DFT results

C6H6Se4 (P2_1, #4) / r2SCAN+D3(BJ) / volume: 13.9 Å³/atom
NbSnPtTe6 (R3), -2% biaxial strain in the (0001) plane / r2SCAN+rVV10 / volume: 28.8 Å³/atom
intermetallic Mn6Co7 (R-3m, #166) / SevenNet-l3i5 (machine-learned potential) / volume: 11.2 Å³/atom
GeNH6F (R3m, #160) / rev-vdW-DF2 / volume: 10.5 Å³/atom
intermetallic TiNi4Au (F-43m, #216), at p = 10 GPa / vdW-DF3-opt2 / volume: 11.8 Å³/atom
BiSbSe3 (P-1, #2) / DFT (PBEsol) / volume: 29.5 Å³/atom
barium osmium fluoride (BaOsF6) (R-3m, #166), at p = 2.5 GPa / DFT (PBEsol) / volume: 14.0 Å³/atom
HgCu2SiSeS2Te (Cm, #8) / DFT (PBEsol) / volume: 21.6 Å³/atom
iridium gold sulfide (IrAuS4) (P2/m, #10), +2.25% (001) biaxial strain / DFT (PBEsol) / volume: 18.9 Å³/atom
MoCu3Te4 (P-43m) / DFT (r2SCAN) / volume: 25.6 Å³/atom
LaScCu2O4 (P-3m1) / DFT (PBEsol) / volume: 15.3 Å³/atom
magnesium mercury manganese telluride (MgHgMn2Te4) (R3m, #160) / MACE-MPA-0+D3(BJ) (machine-learned potential) (remark: not the ground state) / volume: 32.9 Å³/atom
Co2CaAsP (I4mm, #107) / MACE-MPA-0 (machine-learned potential) (remark: doubtful: it relaxed to a cell whose proportions differ from the given one's by over 8%) / volume: 16.0 Å³/atom
tungsten gallium fluoride (WGaF6) (F-43m, #216) / PBEsol+SOC / volume: 18.1 Å³/atom
pyrochlore Ir2Bi2O7, uniaxially strained by +0.8% along [111] / DFT (r2SCAN) / volume: 12.7 Å³/atom
intermetallic Fe5Pt4Ni4 (I4/m, #87), at p = 4 GPa / EAM (force field) / volume: 11.6 Å³/atom
intermetallic RhIn3 (P4_2/mnm, #136), at p = 6 GPa / PET-OMat-S (machine-learned potential) / volume: 21.5 Å³/atom
tungsten oxide (WO3) (P6/mmm, #191) / MACE-MPA-0 (machine-learned potential) / volume: 10.9 Å³/atom; vs experimental value: WO3 (P21/c): volume 13.24 Å³/atom (diffraction)
thallium potassium indium oxide (TlKIn2O2) (Cm, #8), at p = 4 GPa / DFT (r2SCAN) / volume: 20.0 Å³/atom
intermetallic MoAg2 (Immm, #71) / r2SCAN+D3(BJ) / volume: 16.3 Å³/atom
In3Ga4Sb4As3 (R3m), +3.6% biaxial strain in the (0001) plane / SG4 / volume: 29.8 Å³/atom
Cd2Ga2Sn3 (P1) / DFT (PBEsol) / volume: 23.6 Å³/atom
Zn5Cd2S4Se3 (R3m, #160) / DFT (r2SCAN) / volume: 22.5 Å³/atom
Fe6Co2Pt3Ni (Amm2), +1.5% biaxial strain in the (100) plane / EAM (force field) / volume: 12.0 Å³/atom
intermetallic La2Ir2Ag (Cmmm, #65) / MACE-MPA-0 (machine-learned potential) / volume: 24.2 Å³/atom
TiZr3S4Se4 (P3m1), at 1 GPa / rev-vdW-DF2 / volume: 22.2 Å³/atom
Ru2LaGeSi (I4mm, #107) / DFT (PBEsol) / volume: 17.9 Å³/atom
strontium hafnium zirconium fluoride (Sr2HfZrF12) (C222, #21) / hybrid DFT (HSE06) / volume: 13.8 Å³/atom
intermetallic Ru3Cu2 (R-3m, #166) / DFT (PBEsol) / volume: 12.8 Å³/atom
PtSSe (P3m1, #156) / r2SCAN+D3(BJ) / volume: 19.8 Å³/atom
Zn2Mg3S2Te3 (Imm2, #44) / DFT-LDA / volume: 26.4 Å³/atom
zirconium tungsten silicide (Zr2WSi2) (P4/mbm, #127), +0.8% (001) biaxial strain / rev-vdW-DF2 / volume: 17.1 Å³/atom